Computed values

| Formula | Symmetry | System | experiment | Theory | Remark | Theoretical E_g [eV] |
|---|---|---|---|---|---|---|
| B20 RuGe | - | - | band gap = 0.15 eV (B20 cubic, ceramic, electrical resistivity) | WC | doubtful: the gap is so narrow that the bands may be crossed or inverted | 0.12 |
| wurtzite InN | P63mc | -4.5% biaxial strain in the (10-10) plane | unstrained InN (wurtzite, P63mc): band gap = 0.7 eV (298 K, approximate) | DFT-HSE06 | - | 0.72 |